Simulation summary

| crystal | symmetry | system | lab value | functional | remark | result |
|---|---|---|---|---|---|---|
| CdHgZn2Se4 | P3m1 | ε_biax = +2% in the (0001) plane | - | PET-OMAD-S (machine-learned potential) | - | ΔE vs. the undeformed cell 5.734 meV atom⁻¹; half-trace of the in-plane stress tensor (compression negative) 1.749 GPa |
| LaYAl2O6 | R32 | ε_biax = -0.75% in the (10-10) plane | - | PBE0@PBE | - | calculated E_g (direct) 7.396 eV |
| MgCdGe2O6 | R3 | cell parameters taken from MgCdSn2O6 | - | DFT-r2SCAN | - | calculated E_g (direct) 1.776 eV |
| Pb2HfTiO6 | P4/mmm | - | - | DFT-PBEsol | doubtful | electron effective mass m* 0.74 m₀ |
| GePb4 | R-3m | - | - | MACE-MPA-0 (machine-learned potential) | - | G_VRH 5.92 GPa; isotropic Young's modulus in the Voigt–Reuss–Hill (VRH) scheme 16.63 GPa; single-crystal elastic constant C11 37.34 GPa; single-crystal elastic constant C12 25.05 GPa; single-crystal elastic constant C13 24.76 GPa; single-crystal elastic constant C33 40.31 GPa |
| Hf2Nb3N5 | P-6m2 | - | - | PW91 | - | average DOS within approximately ±0.2 eV of the Fermi level 0.346 states/eV per atom |
| lead(II) oxide (PbO) | - | two-dimensional (2D) nanosheet | - | HSE06@PBE | - | calculated bandgap energy 3.81 eV |
| Zr3Si3N8 | R3 | - | - | PET-OMAD-S (machine-learned potential) | - | cell volume per atom 11.7 Å³/atom |
| Pd5Ni3 | Cmm2 | - | - | EAM (force field) | - | G_VRH 47.30 GPa; isotropic Young's modulus in the Voigt–Reuss–Hill (VRH) scheme 129.9 GPa; Poisson's ratio ν_H in the Hill approximation 0.373; longitudinal wave speed c_L in a polycrystal 4.649 km/s; speed of sound (shear waves, polycrystal) 2.093 km/s; elastic Debye temperature θ_D 294.3 K |
| trichromium silicide (Cr3Si) | Fm-3m | ε_biax = +2% in the (110) plane | - | MS2 | doubtful | average DOS within approximately ±0.2 eV of the Fermi level 0.418 states/eV per atom; mean Fermi velocity ⟨v_F⟩ 3.142 10⁵ m/s; spin polarisation in the vicinity of the Fermi level -96.17 %; highest spin moment of any atom 1.699 Bohr magnetons; ΔE vs. the undeformed cell 11.53 meV atom⁻¹; half-trace of the in-plane stress tensor (compression negative) 7.815 GPa |
| Mo | P63/mmc | - | - | DFT-PBEsol | - | average DOS within approximately ±0.2 eV of the Fermi level 1.317 states/eV per atom; mean Fermi velocity ⟨v_F⟩ 5.145 10⁵ m/s; E − E_bcc 454.8 meV atom⁻¹ |
| SnSi11 | Cm | -1.5% uniaxial deformation along [001] | - | DFT-PBE | - | calculated E_g (direct) 0.452 eV |
| InAlO3 | R-3c | on the lattice of YAlO3 | - | DFT-PBE | - | calculated bandgap energy 1.77 eV |
| PZT 50/50 (Pb2ZrTiO6) | R3m | ε_biax = +0.8% in the (0001) plane | - | DFT (LDA) | - | calculated E_g (direct) 2.629 eV |
| Hf2Ti3N5 | Immm | ε_biax = -1.6% in the (001) plane | - | DFT-PBEsol | - | calculated bandgap energy 0.00 eV |
| Sn2SeS3 | - | two-dimensional (2D) nanosheet, ε_biax = +3% in plane | - | DFT-PBE | - | valence band maximum below the vacuum level 6.72 eV |
| AlB5N6 | P3m1 | - | - | r2SCAN+D3(BJ) | - | cell volume per atom 10.3 Å³/atom |
| Pd3In4Sn | P4mm | - | - | PBE+D3(BJ) | - | cell volume per atom 19.8 Å³/atom |
| indium monoselenide (InSe) | - | two-dimensional (2D) nanosheet | - | GLLB-SC | - | electron effective mass m* 0.49 m₀ |
| h-boron nitride | P63/mmc | +1% uniaxial deformation along [11-20] | unstrained BN (hexagonal, AA' stacking, P63/mmc): highest zone-centre phonon = 1367 cm⁻¹ (infrared spectroscopy) | GFN1-xTB (tight binding) | without LO-TO splitting | top zone-centre optical mode 1242 1/cm |
| CuAu-ordered AlGaN2 | - | - | - | MACE-MPA-0 (machine-learned potential) | - | cell volume per atom 11.2 Å³/atom |
| AuCu3-type YSn3 | - | -3.6% uniaxial deformation along [111] | - | DFT-r2SCAN | without LO-TO splitting | top zone-centre optical mode 163 1/cm |
| AuCu2Sn3 | Cm | ε_biax = +0.75% in the (001) plane | - | DFT-r2SCAN | - | cell volume per atom 20.3 Å³/atom |
| HfTi3O8 | C2/m | -0.8% uniaxial deformation along [001] | - | DFT-PBE | doubtful | electron effective mass m* 0.96 m₀ |